formula  symmetry  system  theory  volume [Å³/atom]  experimental value
C12H4F4Br2O2  No. 2  -  r²SCAN+D3(BJ)  12.8  -
SrPtGa2Si  No. 107  pressurized to 7.5 GPa  DFT-PBEsol  18.0  -
yttrium tantalate (YTaO4)  No. 115  -  DFT (r2SCAN)  11.4  YTaO4 (P2/c): volume = 12.25 Å³/atom (diffraction)
CoPd5  No. 12  -  EAM (force field)  14.2  -
Ga4BPAs4  Imm2  +2% biaxial strain in the (100) plane  DFT-PBEsol  20.8  -
CaGa2Po4  No. 97  -  DFT (r2SCAN)  34.1  -
Pt7Ni  No. 225  -2% axial strain in the [111] direction  DFT-PBEsol  14.5  -
Ca2CuF8  No. 12  -  SevenNet-0 (machine-learned potential)  13.5  -
AgNaIn2Se4  I-42m  -  DFT-PBEsol  28.6  -
Ti4AuIn3  No. 123  -  DFT (r2SCAN)  18.4  -
bismuth tungstate (Bi2WO6)  No. 12  -4.5% axial strain in the [010] direction  DFT (r2SCAN)  13.8  unstrained Bi2WO6 (C2/m): volume = 14.40 Å³/atom (diffraction)
HfZn3AlGa2  No. 1  -  DFT (r2SCAN)  17.7  -
Sn2TiO4  No. 135  -3% axial strain in the [110] direction  DFT (r2SCAN)  15.2  -
TaPt3  No. 225  -  hybrid DFT (HSE06)  15.8  TaPt3 (Pmmn): volume = 15.39 Å³/atom (diffraction)
NbW3S3Se5  No. 156  (0001) plane strained biaxially by -1%  rev-vdW-DF2  19.5  -
Zr2SiC  No. 194  -  hybrid DFT (HSE06)  16.0  -
Ti15Al6Bi2As  Fmmm  -  DFT (r2SCAN)  16.9  -
Pt2In3  No. 164  -  DFT-PBEsol  19.8  -
BaRu2Sb2  No. 139  -  MACE-MPA-0 (machine-learned potential)  24.0  -
Pb5SnS5Te  No. 156  -  DFT-PBEsol  27.1  -
Ga2SiSe  No. 122  -  hybrid DFT (HSE06)  23.2  -
CsEuTe2  No. 194  +1.2% axial strain in the [0001] direction  DFT-PBEsol  40.0  -
Mg2C  Fm-3m  -1% uniaxial strain along [111]  DFT-PBEsol  13.2  -
PbGe2Si5  Pmm2  -  PET-OMAD-S (machine-learned potential)  22.7  -